Sr2ScRuO6 [Fm-3m], in the Ba2ScRuO6 lattice by GGA-PBEsol → magnetic moment per atom 0.3 μ_B/atom
nickel germanide [P213], in the RhGe lattice by r²SCAN (remark: doubtful: the average over energy may be far from the value at the Fermi level itself, and can even change the other way) → near-Fermi-level density of states (DOS, window half-width ≈ 0.2 eV) 0.470 states/eV per atom
Ti4Pt4In2BiSb [I-4], +1.5% uniaxial strain along [110] by AM05 → computed lowest direct band-gap energy E_dir 0.641 eV
L12 TiPd3, (001) in-plane biaxial strain of -2% by HSE → volume per atom 14 Å3/atom [measured: unstrained TiPd3 (Pm-3m): volume = 13.94 Å³/atom (diffraction)]